Simulation summary

Q: What does r2SCAN meta-GGA give for Gd2Ni8GaGe (Immm)?
A: The average volume per atom is 13.9 Å³/atom.

Q: What does SevenNet-l3i5+D3(BJ) (machine-learned potential) give for TeO2Cl2 (Fdd2)?
A: The average volume per atom is 23.9 Å³/atom.

Task: estimate the PET-OMat-S (machine-learned potential) result for Ti2TaCu (I4/mmm).
Answer: average volume per atom 16.2 Å³/atom

Task: estimate the HSE06+D3 result for CaAgTeCl (R-3m).
Answer: average volume per atom 26.3 Å³/atom

Experiment gives unstrained Ti3C2Si (P63/mmc) a volume of 11.89 Å³/atom (diffraction).
Task: estimate the PET-MAD-S 1.6 (machine-learned potential) result for α-Ti3C2Si (+1% isotropic strain within the (10-10) plane).
Answer: average volume per atom 12.2 Å³/atom

Task: estimate the TM result for SrMgAg2In2 (P-3m1).
Answer: average volume per atom 24.2 Å³/atom

Experiment gives YSe (Fm-3m) a volume of 23.76 Å³/atom (diffraction).
Task: estimate the GGA-PBEsol result for YSe (F-43m).
Answer: average volume per atom 31.3 Å³/atom

Q: What does DFT-LDA give for Mg3CdF8 (Cmmm) (+1.5% isotropic strain within the (100) plane)?
A: The average volume per atom is 12.0 Å³/atom.

Q: What does r2SCAN+D3(BJ) give for PtSn2Nb2S10 (P-3m1) (at a pressure of 6 GPa)?
A: The average volume per atom is 18.6 Å³/atom.

Task: estimate the MACE-MPA-0 (machine-learned potential) result for Ag2YGaGeO6 (C2).
Answer: average volume per atom 14.8 Å³/atom

In the lab, KMnF3 (Pm-3m) shows a volume of 14.66 Å³/atom (190 K, diffraction).
Q: What does PET-OMat-S+D3(BJ) (machine-learned potential) give for tetragonal potassium trifluoromanganate (I4/mcm) (remark: not the ground state)?
A: The average volume per atom is 15.0 Å³/atom.

When Se (P21/c) at ambient pressure is measured, the volume is 28.47 Å³/atom (173 K, diffraction).
Q: What does DFT-LDA give for elemental selenium (Se) (R-3m) (at a pressure of 4 GPa)?
A: The average volume per atom is 20.9 Å³/atom.